Within HSE06@PBE, the (001) surface of BiPO4 in Cmcm (7.2 Å film) is found to have a calculated smallest direct gap of 5.734 eV. A sheet of α-SnO (number of layers: 1) was studied in PBE+D3(BJ), where its calculated smallest direct gap equals 3.130 eV. Measurements on bulk SnO (P4/nmm) find a smallest direct gap of 2.27 eV. A sheet of ε-InSe in P-6m2, no. 187 (number of layers: 1) was studied in PBE0@PBE, where its calculated smallest direct gap equals 3.055 eV. Measurements on InSe (P-6m2) find an optical gap of 1.9 eV (film, 2 layers, 300 K, photoluminescence). A sheet of Ga2TeSe in R3m, no. 160 (number of layers: 1) was studied in rev-vdW-DF2, where its calculated smallest direct gap equals 1.160 eV. Measurements on GaTe0.5Se0.5 (alloy, monoclinic, C2/m) find a band gap of 1.8 eV (nanostructure, photoluminescence). The (110) surface of chalcopyrite CdGeP2 in I-42d (6.1 Å film) was studied in DFT (PBE), where its calculated smallest direct gap equals 0.613 eV. Measurements on CdGeP2 (chalcopyrite, I-42d) find a band gap of 1.72 eV (300 K, direct, undoped). The (11-20) surface of CdInAlO4 in R3m (5.0 Å film) was studied in PBE+D3, where its calculated smallest direct gap equals 0.902 eV. The (100) surface plane of Al3As2Sb in Imm2, no. 44 (8.3 Å thick layer) was studied in HSE06 hybrid DFT, where its calculated smallest direct gap equals 1.944 eV. Within DFT (PBE), the (110) surface of chalcopyrite ZnGeAs2 in I-42d (7.9 Å film) is found to have a calculated smallest direct gap of 0.893 eV. Experimentally, bulk ZnGeAs2 (chalcopyrite, I-42d) has a band gap of 1.15 eV (300 K).